First-principles data

According to r2SCAN, ZnSb (zinc antimonide) (space group P6/mmm) (remark: doubtful) has a density of states within about 0.2 eV of the Fermi energy of 0.567 states/eV per atom and an avg. Fermi velocity vF of 11.04 10⁵ m/s.
According to PBE+rVV10L, PdCo₃GeSi₃ (space group R3) ([0001] axis strained uniaxially by -2.4%) has a density of states within about 0.2 eV of the Fermi energy of 0.431 states/eV per atom.
According to PBE, PbSi₃Ge₄ (space group Pmm2) (remark: doubtful) has a density of states within about 0.2 eV of the Fermi energy of 0.057 states/eV per atom.
In experiments on unstrained Fe4N (Pm-3m), the ordered moment is 2.98 μB (for Fe, at the cube corner, the larger of two, by neutron diffraction). According to rSCAN, Fe4N (space group Pm-3m) (+0.5% uniaxial strain along [001]) has a density of states within about 0.2 eV of the Fermi energy of 0.585 states/eV per atom, a spin polarization around the Fermi energy of -69.08 % and a maximum spin magnetic moment on a single atom of 3.044 μB.
Measurements on Nd2CuO4 (I4/mmm) find an ordered moment of 1.3 μB (for Nd, roughly, at 0.4 K, by neutron scattering, on a single crystal). At the PBEsol level, Nd₂CuO₄ (neodymium copper oxide) (space group I4/mmm) (biaxial ε∥ = -1.5%, (001) plane) shows a density of states within about 0.2 eV of the Fermi energy of 1.691 states/eV per atom, a spin polarization around the Fermi energy of 95.65 %, a maximum spin magnetic moment on a single atom of 2.745 μB, an energy difference ΔE with respect to the unstrained lattice of 7.537 meV atom⁻¹ and a mean in-plane stress σ∥ (positive = tensile) of -6.444 GPa.
According to PBE, GeSnC₂ (space group R3m) ([0001] axis strained uniaxially by +1.6%) has a density of states within about 0.2 eV of the Fermi energy of 0.090 states/eV per atom, an energy difference ΔE with respect to the unstrained lattice of 3.287 meV atom⁻¹ and an axial stress under uniaxial loading (tensile positive) of 4.288 GPa.
According to optB88-vdW, the Ru-Pt-Ni compound Ru₂PtNi (space group P3m1) ((0001) in-plane biaxial strain of -1.5%, no out-of-plane cell relaxation) (remark: doubtful: the k-mesh, or the interpolation on it, may be too coarse) has a density of states within about 0.2 eV of the Fermi energy of 1.314 states/eV per atom.
At the PBEsol level, HfTi₄N₅ (hafnium titanium nitride) (space group Immm) (under +2.4% shear between [010] and [001]) shows a density of states within about 0.2 eV of the Fermi energy of 0.408 states/eV per atom.
According to PBE, the Ni-Ag-In compound NiAg₂In (space group P3m1) (under 6 GPa) has a density of states within about 0.2 eV of the Fermi energy of 0.510 states/eV per atom and an avg. Fermi velocity vF of 5.633 10⁵ m/s.
At the MS2 level, an ultrathin sheet of WTaS₂Se₂ shows a density of states within about 0.2 eV of the Fermi energy of 0.457 states/eV per atom.
According to rev-vdW-DF2, SnSSe (space group P63mc) has a density of states within about 0.2 eV of the Fermi energy of 0.442 states/eV per atom.
At the PBEsol level, ZnCo₂Ge (zinc cobalt germanide) (space group Fm3̄m) shows a density of states within about 0.2 eV of the Fermi energy of 0.660 states/eV per atom, an avg. Fermi velocity vF of 2.606 10⁵ m/s, a Drude plasma energy ħω_p averaged over directions of 4.281 eV and a (ρλ)_avg over directions of 12.57 10⁻¹⁶ Ω m².
According to r2SCAN, CoNiSi (space group F-43m) has a density of states within about 0.2 eV of the Fermi energy of 1.156 states/eV per atom, an avg. Fermi velocity vF of 2.660 10⁵ m/s, a spin polarization around the Fermi energy of -63.22 % and a maximum spin magnetic moment on a single atom of 1.661 μB.
At the PBE level, the Mg-Al compound MgAl₃ (space group Cmmm) (biaxial ε∥ = +3%, (001) plane) shows a density of states within about 0.2 eV of the Fermi energy of 0.412 states/eV per atom and a mean in-plane stress σ∥ (positive = tensile) of 2.178 GPa.
According to r2SCAN+rVV10, Co₃N (cobalt nitride) (space group P6₃22) has a density of states within about 0.2 eV of the Fermi energy of 0.947 states/eV per atom, a spin polarization around the Fermi energy of -73.68 % and a maximum spin magnetic moment on a single atom of 1.327 μB.
According to optB88-vdW, PbTaO3 (space group Pm-3m) has a density of states within about 0.2 eV of the Fermi energy of 0.432 states/eV per atom.
At the r2SCAN level, TaNb₃N₄ (tantalum niobium nitride) (space group P3m1) (under 6 GPa) shows a density of states within about 0.2 eV of the Fermi energy of 0.490 states/eV per atom.
According to r2SCAN, the Mg-Sc compound MgSc (space group Pm3̄m) (in the unit cell of MgAg) has a density of states within about 0.2 eV of the Fermi energy of 1.011 states/eV per atom and an avg. Fermi velocity vF of 3.595 10⁵ m/s.
According to PBE, PrNi2B2C (space group I4/mmm) (+2.4% biaxial strain in the (110) plane) (remark: doubtful: the cells may be in different spin or electronic states, so their differences needn't come from the stated change) has a density of states within about 0.2 eV of the Fermi energy of 1.454 states/eV per atom, a spin polarization around the Fermi energy of 67.60 % and a maximum spin magnetic moment on a single atom of 1.774 μB.
At the LDA level, Ga2NP (space group P3m1) (-1.5% biaxial strain in the (0001) plane) shows a density of states within about 0.2 eV of the Fermi energy of 0.095 states/eV per atom.
At the r2SCAN level, ReMoS₃Se (space group P3m1) (biaxial ε∥ = +3%, (0001) plane) shows a density of states within about 0.2 eV of the Fermi energy of 0.576 states/eV per atom.
At the PBEsol level, the Ta-W compound Ta₂W₃ (space group Fmmm) (uniaxial strain ∥ [100]: +2%, transverse dimensions constant) shows a density of states within about 0.2 eV of the Fermi energy of 0.599 states/eV per atom, an energy difference ΔE with respect to the unstrained lattice of 8.240 meV atom⁻¹ and an axial stress under uniaxial loading (tensile positive) of 7.718 GPa.
According to rev-vdW-DF2, Zn₂SeTe (space group C2/m) has a density of states within about 0.2 eV of the Fermi energy of 0.276 states/eV per atom.
At the WC level, W₃CrC₂N₂ (space group Fmm2) (biaxial ε∥ = +1.2%, (001) plane) shows a density of states within about 0.2 eV of the Fermi energy of 0.390 states/eV per atom.